Simulation summary

[DFT-r2SCAN] W2Rh3Ir3 [Amm2]: V/N = 14.2 Å^3/atom
[DFT-r2SCAN] monoclinic Ti4NbZn [C2/m]: V/N = 16.6 Å^3/atom
[DFT-r2SCAN] YMg7 [P-6m2]: V/N = 24.3 Å^3/atom
[DFT-r2SCAN] monoclinic Li5RuO6 [C2/m]: V/N = 8.4 Å^3/atom
[DFT-r2SCAN] orthorhombic LaMnInS3 [Pnma]: V/N = 24.6 Å^3/atom
[DFT-r2SCAN] orthorhombic LaMnZr2N4 [Cmcm]: V/N = 13.1 Å^3/atom
[r2SCAN+U] monoclinic Li2Ni3GaO8 [C2/m]: V/N = 9.4 Å^3/atom
[DFT-r2SCAN] TlPF6 [R-3]: V/N = 14.4 Å^3/atom [experimental value: TlPF6 (Pa-3): volume 15.64 Å³/atom (diffraction)]
[DFT-r2SCAN] monoclinic strontium pyrotantalate (Sr2Ta2O7) [C2/m]: V/N = 17.8 Å^3/atom [experimental value: Sr2Ta2O7 (Cmc21): volume 13.84 Å³/atom (diffraction)]
[r2SCAN+U] CoP2O7 [P-1]: V/N = 11.3 Å^3/atom
[DFT-r2SCAN] SrCdGa4O8 [Imm2]: V/N = 13.2 Å^3/atom
[DFT-r2SCAN] tetragonal Ti2TaCu [P4/mmm]: V/N = 16.0 Å^3/atom
[DFT-r2SCAN] orthorhombic Mn4ZnGa3 [Pmmm]: V/N = 14.2 Å^3/atom
[DFT-r2SCAN] monoclinic RhAg2Au8 [C2/m]: V/N = 17.1 Å^3/atom
[r2SCAN+rVV10] monoclinic CsNaCdCl4 [P2_1/m]: V/N = 30.4 Å^3/atom
[r2SCAN+rVV10] monoclinic Cs2Rb3BaCl6 [C2/m]: V/N = 36.5 Å^3/atom
[DFT-r2SCAN] Sr3Ni2Cu4P6 [Immm]: V/N = 16.8 Å^3/atom
[r2SCAN+rVV10] rhombohedral Rb2Na2BaBi2 [R-3m]: V/N = 38.8 Å^3/atom
[DFT-r2SCAN] rhombohedral CeAm4N5 [R-3m]: V/N = 15.9 Å^3/atom
[DFT-r2SCAN] Na3Dy2HoS6 [C2/m]: V/N = 22.5 Å^3/atom
[DFT-r2SCAN] triclinic NaPH [P1]: V/N = 19.4 Å^3/atom
[DFT-r2SCAN] tetragonal SrGa2Al2 [P4/nmm]: V/N = 21.2 Å^3/atom
[r2SCAN+rVV10] monoclinic BaLa4Te5 [C2/m]: V/N = 35.2 Å^3/atom
[DFT-r2SCAN] tetragonal La2RhIr3Ga4 [P-4m2]: V/N = 18.9 Å^3/atom